Simulation summary

F<sub>4</sub>HgRb<sub>2</sub> (#139)
functional: r2SCAN, of the electrons alone, at long wavelengths
refr. index: 1.540
double refraction: 0.040

K<sub>2</sub>Mo<sub>4</sub>O<sub>13</sub> (#168)
functional: r2SCAN, of the electrons alone, at long wavelengths
refr. index: 2.107
double refraction: 0.125

N<sub>3</sub>Na (#140)
functional: PBEsol, of the electrons alone, at long wavelengths
refr. index: 1.689
double refraction: 0.317
experimental value: N3Na (R-3m): refractive index = 1.38 (in the basal plane), size of the birefringence = 0.36 (at 589 nm)

AgSCN (P63mc)
functional: r2SCAN, of the electrons alone, at long wavelengths
refr. index: 1.832
double refraction: 0.276

O<sub>4</sub>RbRe (#121)
functional: r2SCAN, of the electrons alone, at long wavelengths
refr. index: 1.522
double refraction: 0.037

KTaW2O9 (C2)
functional: r2SCAN, of the electrons alone, at long wavelengths
refr. index: 2.151
double refraction: 0.084

CuP<sub>2</sub>YZn (#156)
functional: r2SCAN, of the electrons alone, at long wavelengths
refr. index: 3.950
double refraction: 0.167

K<sub>2</sub>O<sub>3</sub>Se (#147)
functional: r2SCAN, of the electrons alone, at long wavelengths
refr. index: 1.584
double refraction: 0.059

Na<sub>4</sub>Nb<sub>3</sub>O<sub>12</sub>Sb (#161)
functional: r2SCAN, of the electrons alone, at long wavelengths
refr. index: 2.148
double refraction: 0.015

Na3NbO4 (Pmn21)
functional: r2SCAN, of the electrons alone, at long wavelengths
refr. index: 1.599
double refraction: 0.027

Na2CaB2O5 (C2)
functional: r2SCAN, of the electrons alone, at long wavelengths
refr. index: 1.587
double refraction: 0.134

CaMg<sub>2</sub>N<sub>2</sub> (#164)
functional: r2SCAN, of the electrons alone, at long wavelengths
refr. index: 2.276
double refraction: 0.095

ε-VO(PO4) (Cc)
functional: r2SCAN, of the electrons alone, at long wavelengths
refr. index: 2.062
double refraction: 0.164

glaserite-type K<sub>3</sub>O<sub>8</sub>ScV<sub>2</sub>
functional: r2SCAN, of the electrons alone, at long wavelengths
refr. index: 1.833
double refraction: 0.029

LiPZn (#216)
functional: r2SCAN, of the electrons alone
refr. index: 2.961

O<sub>7</sub>Rb<sub>2</sub>Si<sub>3</sub> (#166)
functional: r2SCAN, of the electrons alone, at long wavelengths
refr. index: 1.692
double refraction: 0.028

Ga<sub>2</sub>PbS<sub>4</sub> (#79)
functional: r2SCAN, of the electrons alone, at long wavelengths
refr. index: 2.630
double refraction: 0.006

Ca<sub>7</sub>Mg<sub>5</sub>O<sub>24</sub>Te<sub>4</sub> (#81)
functional: r2SCAN, of the electrons alone, at long wavelengths
refr. index: 1.852
double refraction: 0.001

BaC<sub>4</sub>HgN<sub>4</sub>S<sub>4</sub> (#82)
functional: r2SCAN, of the electrons alone, at long wavelengths
refr. index: 1.880
double refraction: 0.265

AsLi<sub>3</sub>Se<sub>4</sub> (#121)
functional: r2SCAN, of the electrons alone, at long wavelengths
refr. index: 2.267
double refraction: 0.138

Ga<sub>6</sub>S<sub>7</sub> (#156)
functional: r2SCAN, of the electrons alone, at long wavelengths
refr. index: 2.378
double refraction: 0.380

Ga<sub>8</sub>S<sub>9</sub> (#164)
functional: r2SCAN, of the electrons alone, at long wavelengths
refr. index: 2.371
double refraction: 0.388

Al2VO4(PO4) (P1)
functional: r2SCAN, of the electrons alone, at long wavelengths
refr. index: 1.605
double refraction: 0.052

BiNaO<sub>6</sub>Ti<sub>2</sub> (#26)
functional: r2SCAN, of the electrons alone, at long wavelengths
refr. index: 2.458
double refraction: 0.123
experimental value: Na0.5Bi0.5TiO3 (alloy, R3c): refractive index = 2.346 (film, at 2066 nm, ellipsometry)

Ba<sub>3</sub>Nb<sub>2</sub>O<sub>9</sub>Zn (#164)
functional: r2SCAN, of the electrons alone, at long wavelengths
refr. index: 2.174
double refraction: 0.025

La2MgHfO6 (P21/c)
functional: r2SCAN, of the electrons alone, at long wavelengths
refr. index: 2.081
double refraction: 0.042

Li<sub>2</sub>Mo<sub>2</sub>O<sub>7</sub> (#12)
functional: r2SCAN, of the electrons alone, at long wavelengths
refr. index: 1.886
double refraction: 0.278

B<sub>4</sub>KMg<sub>4</sub>Na<sub>3</sub>O<sub>12</sub> (#146)
functional: r2SCAN, of the electrons alone, at long wavelengths
refr. index: 1.535
double refraction: 0.000

Ba<sub>3</sub>O<sub>4</sub>Zn (#160)
functional: r2SCAN, of the electrons alone, at long wavelengths
refr. index: 1.938
double refraction: 0.049

AgS<sub>2</sub>Y (#166)
functional: r2SCAN, of the electrons alone, at long wavelengths
refr. index: 2.605
double refraction: 0.116

AlB<sub>2</sub>BiO<sub>6</sub> (#148)
functional: r2SCAN, of the electrons alone, at long wavelengths
refr. index: 1.978
double refraction: 0.108

PtS (P42/mmc)
functional: r2SCAN, of the electrons alone, at long wavelengths
refr. index: 3.580
double refraction: 0.726